Simulation summary

Within rev-vdW-DF2, alpha-SnS (Pnma) is found to have a unit-cell parameter a of 11.35 Å, a unit-cell parameter b of 4.026 Å, a lattice parameter c of 4.317 Å, a volumetric mass density of 5.079 g/cm3, an average distance from each atom to its closest neighbor of 2.648 Å and an average distance d_avg from S to the 3 nearest atoms of 2.679 Å. Experimentally, SnS (Pnma) has a = 11.19, b = 3.98, c = 4.33 Å (295 K, synchrotron powder XRD, on the paper's own axes) and a density of 5.08 g/cm³ (orthorhombic).
Within PBE+D3(BJ), a two-dimensional crystal of Sb2SeTe2 (parallel-stacked bilayer, Te on top of Sb) is found to have a unit-cell parameter a of 4.159 Å, an average distance from each atom to its closest neighbor of 2.948 Å, a z_max − z_min of the atomic positions of 17.44 Å and a distance between the centres of the two layers of 10.16 Å.
A two-dimensional crystal of MoTe2 (bilayer, 0° twist, Te at the hollow site) was studied in rev-vdW-DF2, where its unit-cell parameter a equals 3.549 Å, its average distance from each atom to its closest neighbor equals 2.737 Å, its z_max − z_min of the atomic positions equals 10.71 Å and its distance between the centres of the two layers equals 7.083 Å.
Within PBE+D3(BJ), a sheet of GaSe (two layers, turned 180°, Se over Se) is found to have a unit-cell parameter a of 3.773 Å, an average distance from each atom to its closest neighbor of 2.468 Å, a z_max − z_min of the atomic positions of 13.45 Å and a distance between the centres of the two layers of 8.610 Å.
A two-dimensional crystal of InGaS2 (bilayer, 0° twist, S at the hollow site) was studied in PBE+D3(BJ), where its unit-cell parameter a equals 3.727 Å, its average distance from each atom to its closest neighbor equals 2.447 Å, its z_max − z_min of the atomic positions equals 12.84 Å and its distance between the centres of the two layers equals 7.898 Å.
Within PBE+D3(BJ), a two-dimensional crystal of TaSTe (parallel-stacked bilayer, S on top of Ta) is found to have a unit-cell parameter a of 3.481 Å, an average distance from each atom to its closest neighbor of 2.577 Å, a z_max − z_min of the atomic positions of 9.778 Å and a distance between the centres of the two layers of 6.401 Å.
Within LDA, YScN2 (R-3m) is found to have a unit-cell parameter a of 3.274 Å, a lattice parameter c of 16.04 Å, a volumetric mass density of 5.415 g/cm3, an average distance from each atom to its closest neighbor of 2.292 Å and an average distance d_avg from Sc to the 6 nearest atoms of 2.269 Å.
Within PBE, TiSiO4 (Cmmm) is found to have a unit-cell parameter a of 6.307 Å, a unit-cell parameter b of 6.371 Å, a lattice parameter c of 2.812 Å, a volumetric mass density of 4.113 g/cm3, an average distance from each atom to its closest neighbor of 1.845 Å and an average distance d_avg from Ti to the 6 nearest atoms of 1.960 Å.
MnFePtNi (P4mm) was studied in PBEsol, where its unit-cell parameter a equals 2.676 Å, its lattice parameter c equals 7.016 Å, its volumetric mass density equals 12.05 g/cm3, its average distance from each atom to its closest neighbor equals 2.528 Å and its average distance d_avg from Fe to the 12 nearest atoms equals 2.600 Å.
Within PBE+D3(BJ), a sheet of InSbTe3 (two layers, turned 180°, Te over Sb) is found to have a unit-cell parameter a of 4.255 Å, an average distance from each atom to its closest neighbor of 2.977 Å, a z_max − z_min of the atomic positions of 17.13 Å and a distance between the centres of the two layers of 10.01 Å.
A two-dimensional crystal of CdF2 (bilayer, 180° twist, F on top of Cd) was studied in PBE+D3(BJ) (remark: doubtful), where its unit-cell parameter a equals 3.556 Å, its z_max − z_min of the atomic positions equals 5.882 Å and its distance between the centres of the two layers equals 3.917 Å.
Within PBE+D3(BJ), a two-dimensional crystal of Bi2Se2Te is found to have a unit-cell parameter a of 4.200 Å, an average distance from each atom to its closest neighbor of 2.941 Å and a z_max − z_min of the atomic positions of 7.319 Å.
A two-dimensional crystal of Bi2Te3 (two monolayers stacked with a 180° twist, tellurium above deeper-lying tellurium) was studied in PBE+D3(BJ), where its unit-cell parameter a equals 4.344 Å, its average distance from each atom to its closest neighbor equals 3.092 Å, its z_max − z_min of the atomic positions equals 17.92 Å and its distance between the centres of the two layers equals 10.35 Å.
HfTiN2 (C2/m) was studied in PBE, where its unit-cell parameter a equals 10.32 Å, its unit-cell parameter b equals 3.120 Å, its lattice parameter c equals 5.427 Å, its volumetric mass density equals 9.815 g/cm3, its average distance from each atom to its closest neighbor equals 2.159 Å and its lattice angle β of the conventional cell equals 99.95 deg.
A two-dimensional crystal of PtClBr (parallel-stacked bilayer, Br on top of Cl) was studied in PBE+D3(BJ), where its unit-cell parameter a equals 3.770 Å, its average distance from each atom to its closest neighbor equals 2.560 Å, its z_max − z_min of the atomic positions equals 8.866 Å and its distance between the centres of the two layers equals 6.115 Å.
Within rVV10, a two-dimensional crystal of WSeTe (bilayer, 180° twist, Se on top of Te) is found to have a unit-cell parameter a of 3.468 Å, an average distance from each atom to its closest neighbor of 2.645 Å, a z_max − z_min of the atomic positions of 10.93 Å and a distance between the centres of the two layers of 7.400 Å.
A two-dimensional crystal of InGaSe2 (parallel-stacked bilayer, Se on top of In) was studied in PBE+D3(BJ), where its unit-cell parameter a equals 3.894 Å, its average distance from each atom to its closest neighbor equals 2.573 Å, its z_max − z_min of the atomic positions equals 13.28 Å and its distance between the centres of the two layers equals 8.153 Å.
Within PBE, Al3PAs2 (I-4m2) is found to have a unit-cell parameter a of 4.001 Å, a lattice parameter c of 16.95 Å, a volumetric mass density of 3.204 g/cm3, an average distance from each atom to its closest neighbor of 2.439 Å and an average distance d_avg from Al to the 4 nearest atoms of 2.449 Å.
Nb3Sb (Pm-3n) was studied in PBE, where its unit-cell parameter a equals 5.293 Å, its volumetric mass density equals 8.972 g/cm3, its average distance from each atom to its closest neighbor equals 2.724 Å and its average distance d_avg from Nb to the 14 nearest atoms equals 3.075 Å. As measured, Nb3Sb (Pm-3n) has a = 5.26 Å (powder) and a density of 8.83 g/cm³ (β-W).
orthorhombic RhGe was studied in r2SCAN, where its unit-cell parameter a equals 5.654 Å, its unit-cell parameter b equals 3.331 Å, its lattice parameter c equals 6.417 Å, its volumetric mass density equals 9.646 g/cm3, its average distance from each atom to its closest neighbor equals 2.473 Å and its average distance d_avg from Ge to the 8 nearest atoms equals 2.605 Å. In experiments on RhGe (Pnma), a = 5.704, b = 3.215, c = 6.504 Å (orthorhombic MnP-type, Pnma setting, single crystal X-ray diffraction, on the paper's own axes) and the density is 9.7 g/cm³ (experimental, not X-ray).
Within LDA, wolframite-type ScTaO4 is found to have a unit-cell parameter a of 4.755 Å, a unit-cell parameter b of 5.603 Å, a lattice parameter c of 5.039 Å, a volumetric mass density of 7.173 g/cm3, an average distance from each atom to its closest neighbor of 1.933 Å and a lattice angle β of the conventional cell of 91.35 deg.
A two-dimensional crystal of Hf2N2IBr (bilayer, 180° twist, I on top of Hf) was studied in PBE+D3(BJ), where its unit-cell parameter a equals 3.639 Å, its average distance from each atom to its closest neighbor equals 2.415 Å, its z_max − z_min of the atomic positions equals 16.82 Å and its distance between the centres of the two layers equals 10.09 Å.
Within r2SCAN, ThAg2 (P6/mmm) is found to have a unit-cell parameter a of 4.872 Å, a lattice parameter c of 3.339 Å, a volumetric mass density of 10.84 g/cm3, an average distance from each atom to its closest neighbor of 2.965 Å and an average distance d_avg from Th to the 14 nearest atoms of 3.280 Å. As measured, it has a = 4.837, c = 3.353 Å (AlB2 type).
Li2TaNbO6 (R3) was studied in PBE, where its unit-cell parameter a equals 5.187 Å, its lattice parameter c equals 13.96 Å, its volumetric mass density equals 5.879 g/cm3, its average distance from each atom to its closest neighbor equals 1.940 Å and its average distance d_avg from Li to the 6 nearest atoms equals 2.178 Å.